D03 Ta3W by PBE → volume 17.6 Å³ per atom
monoclinic magnesium metasilicate [C2/m, #12] by SevenNet-l3i5 (machine-learned potential) → volume 10.3 Å³ per atom [experimental value: MgSiO3 (Pbca): volume = 10.39 Å³/atom (diffraction)]
rhombohedral V6Bi3Sb [R3m, #160] by PBEsol → volume 18.1 Å³ per atom
RbKGeF6 [P3m1] by PET-MAD-S 1.6 (machine-learned potential) → volume 14.8 Å³ per atom
orthorhombic VTaS4 [Cmmm, #65] by PBEsol → volume 18.3 Å³ per atom
orthorhombic TaW2 [Fmmm, #69] by PBE → volume 16.8 Å³ per atom
orthorhombic Cs4Ag3AuO4 [Fmm2, #42] by SevenNet-l3i5 (machine-learned potential) → volume 28.7 Å³ per atom
α-quartz-type beryllium fluoride by PBEsol → volume 11.5 Å³ per atom [experimental value: volume = 11.21 Å³/atom (100 K, diffraction)]
tetragonal lanthanum aluminum germanide [I41md, #109] by PBEsol → volume 23.0 Å³ per atom [experimental value: volume = 23.23 Å³/atom (diffraction)]
matlockite-type PbFBr by rev-vdW-DF2 → volume 22.3 Å³ per atom [experimental value: volume = 22.10 Å³/atom (diffraction)]
elemental silver by rev-vdW-DF2 → volume 17.7 Å³ per atom [experimental value: volume = 17.06 Å³/atom (diffraction)]
trigonal RbLi2Au3 [P-3m1, #164] by PBE → volume 23.8 Å³ per atom
delta′-Ti2N [I41/amd] by PBEsol → volume 12.3 Å³ per atom [experimental value: volume = 12.58 Å³/atom (diffraction)]
rhombohedral MnZnTe2 [R3m, #160] by PET-OMat-S (machine-learned potential) (remark: not the ground state) → volume 30.9 Å³ per atom
orthorhombic Si2GeO6 [C222, #21] by PBE → volume 14.9 Å³ per atom
monoclinic In3GaN4 [Cm, #8] by r2SCAN → volume 14.5 Å³ per atom